DFT results

Formula	Space group	System	experiment	Functional	Remark	Calculated band gap [eV]
cubic perovskite TlMnF3	-	+1% uniaxial strain along [001]	-	DFT (PBEsol)	-	1.70
rhombohedral ordered Rb0.5NaLi1.5P	R-3m, No. 166	-	-	hybrid DFT (HSE06)	-	1.60
orthorhombic HfTi2VO8	C222, No. 21	-	-	DFT-LDA	-	0.00
ZrSiC2	P3m1	-	-	HSE06@PBE	-	1.05
monoclinic MgLaAu2Zn2	C2/m, No. 12	-	-	hybrid DFT (HSE06)	-	0.00
tetragonal TaCoRh6	P4/mmm, No. 123	-	-	DFT (PBEsol)	-	0.00
orthorhombic Se	C222_1, No. 20	-3% uniaxial strain along [010], other dimensions held	unstrained Se (P3121): band gap = 1.8 eV (298 K)	HSE06+D3(BJ)	-	1.42
Nb3Ru4In	R-3m	-	-	hybrid DFT (HSE06)	-	0.00
triclinic Ag2CuPO4	P1, No. 1	-	-	DFT (r2SCAN)	-	0.62
C18H10Te4	P-1	-	-	r²SCAN+D3(BJ)	-	0.00
monoclinic ScAg5	C2/m, No. 12	+2% biaxial strain in the (010) plane, other dimensions held	-	HSEsol	-	0.00
triclinic In6PAs2Sb3	P1, No. 1	-	-	DFT (r2SCAN)	-	0.00
rhombohedral In4B3As7	R3m, No. 160	-	-	DFT (PBEsol)	-	0.00
orthorhombic CCl2F2	Fdd2, No. 43	-	-	evGW@r²SCAN	-	11.16
tetragonal ordered Ge0.875Si0.125	P-4m2, No. 115	-2.4% biaxial strain in the (001) plane, other dimensions held	-	B3LYP	doubtful: the k-mesh, or the interpolation on it, may be too coarse	1.47
tetragonal CrCo2PdN	P4/mmm, No. 123	-	-	DFT (r2SCAN)	-	0.00
tetragonal Mg2PdAl	P4/mmm, No. 123	-2.4% uniaxial strain along [100]	-	WC	-	0.00
CaAl2As2	P63/mmc	on the lattice of CaTl2As2	-	evGW0@r²SCAN	-	0.54
rhombohedral ordered Mg0.5Zn0.5CN2	R-3m, No. 166	-	-	DFT (r2SCAN)	-	3.28
TiTa3SSe7	Pm	-	-	PBEsol+DMFT	-	0.00
zircon-type LuVO4	-	-	band gap = 3.76 eV (optical absorption)	HSE12s	-	4.83
orthorhombic Cu2HfTe3	Imm2, No. 44	-	-	DFT (r2SCAN)	-	0.67
MgLa2Zn3	P4/mmm	+3% shear strain between [110] and [001]	-	hybrid DFT (HSE06)	-	0.00
rhombohedral CaWO4	R-3m, No. 166	on the lattice of CaUO4	-	DFT (r2SCAN)	-	1.73
bunsenite (NiO)	-	-	optical gap = 3.8 eV (at an unstated temperature, by optical reflectance)	EV93	-	0.00
tetragonal WIn8	I4/mmm, No. 139	-	-	rev-vdW-DF2	-	0.00
Mg2MoO5	Cmcm	-	-	hybrid DFT (HSE06)	-	3.08
orthorhombic ordered AlSb0.875As0.125	Fmm2, No. 42	-	-	evGW0@r²SCAN	-	1.82
rhombohedral Sb3InTe6	R3m, No. 160	-	-	r²SCAN-L	doubtful: so small a gap may close between the k-points	0.03
trigonal GeBi2Sb2Te7	P-3m1, No. 164	-0.75% uniaxial strain along [11-20]	-	HSE06@PBE	-	0.52
chalcopyrite ZnGeP2	-	-0.5% biaxial strain in the (110) plane	unstrained ZnGeP2 (I-42d): band gap = 2.2 eV	revM06	-	3.24
cubic ScAs	Pm-3m, No. 221	on the lattice of ScSb	unstrained ScAs (Fm-3m): band gap = 0 eV (metallic, no gap)	DFT (PBEsol)	-	0.00